Computed values

We ran SevenNet-0 (machine-learned potential) on In<sub>5</sub>NSb<sub>4</sub> (I-4) and found that its elastic stiffness constant C<sub>44</sub> is 15.13 GPa, its Poisson's ratio (Hill) is 0.369, its polycrystalline longitudinal sound velocity is 3.309 km s⁻¹, its transverse elastic wave velocity in the polycrystal is 1.508 km s⁻¹ and its elastic Debye temperature θ<sub>D</sub> is 160.2 K. We ran PET-OMAD-S (machine-learned potential) on ordered MgS<sub>0.2</sub>Te<sub>0.8</sub> (I-4m2) and found that its elastic stiffness constant C<sub>44</sub> is 16.74 GPa, its Poisson's ratio (Hill) is 0.354, its polycrystalline longitudinal sound velocity is 3.892 km s⁻¹, its transverse elastic wave velocity in the polycrystal is 1.850 km s⁻¹ and its elastic Debye temperature θ<sub>D</sub> is 197.7 K. When NiAgAl2 (Fm-3m) is calculated with PBEsol, the elastic stiffness constant C<sub>44</sub> is 76.72 GPa, the directionally averaged bare plasma frequency is 7.113 eV, the direction-averaged resistivity scaling figure of merit (ρ<sub>0λ</sub>) is 10.28 10⁻¹⁶ Ω m², the Poisson's ratio (Hill) is 0.364, the polycrystalline longitudinal sound velocity is 5.457 km s⁻¹ and the transverse elastic wave velocity in the polycrystal is 2.524 km s⁻¹. We ran PET-OMat-S (machine-learned potential) on PdV<sub>2</sub> (P4/nmm) and found that its elastic stiffness constant C<sub>44</sub> is 48.01 GPa, its Poisson's ratio (Hill) is 0.382, its polycrystalline longitudinal sound velocity is 5.332 km s⁻¹, its transverse elastic wave velocity in the polycrystal is 2.333 km s⁻¹ and its elastic Debye temperature θ<sub>D</sub> is 324.8 K. We ran MACE-MPA-0 (machine-learned potential) on Pd<sub>2</sub>Ta<sub>5</sub> (I4/mmm) and found that its elastic stiffness constant C<sub>44</sub> is 73.62 GPa, its Poisson's ratio (Hill) is 0.356, its polycrystalline longitudinal sound velocity is 4.285 km s⁻¹, its transverse elastic wave velocity in the polycrystal is 2.027 km s⁻¹ and its elastic Debye temperature θ<sub>D</sub> is 262.6 K. When BiCu<sub>2</sub>CsCl<sub>6</sub> (R-3) is calculated with SevenNet-0 (machine-learned potential), the elastic stiffness constant C<sub>44</sub> is 3.29 GPa, the Poisson's ratio (Hill) is 0.391, the polycrystalline longitudinal sound velocity is 2.283 km s⁻¹, the transverse elastic wave velocity in the polycrystal is 0.965 km s⁻¹ and the elastic Debye temperature θ<sub>D</sub> is 100.2 K. We ran MACE-MPA-0 (machine-learned potential) on InAuPd<sub>2</sub> (P4/mmm) and found that its elastic stiffness constant C<sub>44</sub> is 64.84 GPa, its Poisson's ratio (Hill) is 0.348, its polycrystalline longitudinal sound velocity is 3.901 km s⁻¹, its transverse elastic wave velocity in the polycrystal is 1.885 km s⁻¹ and its elastic Debye temperature θ<sub>D</sub> is 244.6 K. Experimentally, YVO4 (I41/amd) has a C44 of 48.2 GPa (zircon, 300 K, ultrasonic). Experimentally, YVO4 (I41/amd) has a Poisson's ratio of 0.33 (single crystal, Nd-doped). We ran r²SCAN on wakefieldite (yttrium orthovanadate) and found that its elastic stiffness constant C<sub>44</sub> is 49.98 GPa, its Poisson's ratio (Hill) is 0.332, its polycrystalline longitudinal sound velocity is 7.082 km s⁻¹, its transverse elastic wave velocity in the polycrystal is 3.551 km s⁻¹ and its elastic Debye temperature θ<sub>D</sub> is 500.0 K. We ran SevenNet-l3i5 (machine-learned potential) on SnZn<sub>2</sub>AuBa (I4mm) and found that its elastic stiffness constant C<sub>44</sub> is 12.03 GPa, its Poisson's ratio (Hill) is 0.397, its polycrystalline longitudinal sound velocity is 2.848 km s⁻¹, its transverse elastic wave velocity in the polycrystal is 1.177 km s⁻¹ and its elastic Debye temperature θ<sub>D</sub> is 135.2 K. When In<sub>2</sub>HgSe<sub>2</sub> (R-3m) is calculated with PET-OMAD-S (machine-learned potential) (remark: doubtful: it relaxed to a cell whose proportions differ from the given one's by over 8%), the elastic stiffness constant C<sub>44</sub> is 5.41 GPa, the Poisson's ratio (Hill) is 0.256, the polycrystalline longitudinal sound velocity is 2.092 km s⁻¹, the transverse elastic wave velocity in the polycrystal is 1.198 km s⁻¹ and the elastic Debye temperature θ<sub>D</sub> is 127.3 K. We ran MACE-MPA-0 (machine-learned potential) on HfSc<sub>2</sub>ZnO<sub>6</sub> (R-3) and found that its elastic stiffness constant C<sub>44</sub> is 21.49 GPa, its Poisson's ratio (Hill) is 0.303, its polycrystalline longitudinal sound velocity is 5.647 km s⁻¹, its transverse elastic wave velocity in the polycrystal is 3.002 km s⁻¹ and its elastic Debye temperature θ<sub>D</sub> is 429.1 K. When Li2Ba2PAs (P-6m2) is calculated with MACE-MPA-0 (machine-learned potential), the elastic stiffness constant C<sub>44</sub> is 26.52 GPa, the Poisson's ratio (Hill) is 0.259, the polycrystalline longitudinal sound velocity is 4.336 km s⁻¹, the transverse elastic wave velocity in the polycrystal is 2.474 km s⁻¹ and the elastic Debye temperature θ<sub>D</sub> is 275.2 K. We ran PET-MAD-S 1.6 (machine-learned potential) on RhTiGe (P-62m) and found that its elastic stiffness constant C<sub>44</sub> is 63.21 GPa, its Poisson's ratio (Hill) is 0.336, its polycrystalline longitudinal sound velocity is 5.526 km s⁻¹, its transverse elastic wave velocity in the polycrystal is 2.748 km s⁻¹ and its elastic Debye temperature θ<sub>D</sub> is 371.6 K. We ran r²SCAN on CeK<sub>2</sub>CsCl<sub>6</sub> (R3) and found that its elastic stiffness constant C<sub>44</sub> is 5.57 GPa, its max. atomic spin moment m<sub>s</sub> is 0.995 μB, its Poisson's ratio (Hill) is 0.358, its polycrystalline longitudinal sound velocity is 2.786 km s⁻¹, its transverse elastic wave velocity in the polycrystal is 1.310 km s⁻¹ and its elastic Debye temperature θ<sub>D</sub> is 131.4 K. When PdTiZr (I4mm) is calculated with EAM (force field) (remark: doubtful: it relaxed to a cell whose proportions differ from the given one's by over 8%), the elastic stiffness constant C<sub>44</sub> is 67.82 GPa, the Poisson's ratio (Hill) is 0.412, the polycrystalline longitudinal sound velocity is 4.952 km s⁻¹, the transverse elastic wave velocity in the polycrystal is 1.915 km s⁻¹ and the elastic Debye temperature θ<sub>D</sub> is 242.9 K. When Zn<sub>3</sub>Cd<sub>2</sub>HgTe<sub>6</sub> (P3m1) is calculated with PET-OMat-S (machine-learned potential), the elastic stiffness constant C<sub>44</sub> is 14.38 GPa, the Poisson's ratio (Hill) is 0.308, the polycrystalline longitudinal sound velocity is 3.162 km s⁻¹, the transverse elastic wave velocity in the polycrystal is 1.665 km s⁻¹ and the elastic Debye temperature θ<sub>D</sub> is 172.8 K. We ran PBEsol on AlCu<sub>2</sub>Ti (F-43m) and found that its elastic stiffness constant C<sub>44</sub> is 93.06 GPa, its directionally averaged bare plasma frequency is 4.010 eV, its direction-averaged resistivity scaling figure of merit (ρ<sub>0λ</sub>) is 11.41 10⁻¹⁶ Ω m² and its Poisson's ratio (Hill) is 0.351. We ran PET-OMat-S (machine-learned potential) on ordered Mg<sub>0.5</sub>Hg<sub>0.5</sub>GeAs<sub>2</sub> (I-4) and found that its elastic stiffness constant C<sub>44</sub> is 32.38 GPa, its highest zone-center phonon frequency of the computed cell is 279.6 cm-1, its Poisson's ratio (Hill) is 0.287, its polycrystalline longitudinal sound velocity is 3.956 km s⁻¹, its transverse elastic wave velocity in the polycrystal is 2.161 km s⁻¹ and its elastic Debye temperature θ<sub>D</sub> is 242.1 K. We ran MACE-MPA-0 (machine-learned potential) on Sc2AuGa3 (P3m1) and found that its elastic stiffness constant C<sub>44</sub> is 55.70 GPa, its Poisson's ratio (Hill) is 0.255, its polycrystalline longitudinal sound velocity is 4.410 km s⁻¹, its transverse elastic wave velocity in the polycrystal is 2.528 km s⁻¹ and its elastic Debye temperature θ<sub>D</sub> is 316.0 K. When Pd<sub>3</sub>V<sub>2</sub>Nb (P4/mmm) is calculated with MACE-MPA-0 (machine-learned potential), the elastic stiffness constant C<sub>44</sub> is 108.6 GPa, the Poisson's ratio (Hill) is 0.318, the polycrystalline longitudinal sound velocity is 5.514 km s⁻¹, the transverse elastic wave velocity in the polycrystal is 2.848 km s⁻¹ and the elastic Debye temperature θ<sub>D</sub> is 385.7 K. We ran MACE-MPA-0 (machine-learned potential) on InHfSe (P4/nmm) and found that its elastic stiffness constant C<sub>44</sub> is 45.32 GPa and its Poisson's ratio (Hill) is 0.364. We ran PET-OMat-S (machine-learned potential) on In<sub>2</sub>Mn<sub>3</sub>VC<sub>2</sub> (P3m1) and found that its elastic stiffness constant C<sub>44</sub> is 75.81 GPa, its Poisson's ratio (Hill) is 0.230, its polycrystalline longitudinal sound velocity is 5.496 km s⁻¹, its transverse elastic wave velocity in the polycrystal is 3.256 km s⁻¹ and its elastic Debye temperature θ<sub>D</sub> is 458.3 K. We ran HSE06 on AuMoTi<sub>2</sub> (P4/mmm) and found that its elastic stiffness constant C<sub>44</sub> is -7.39 GPa.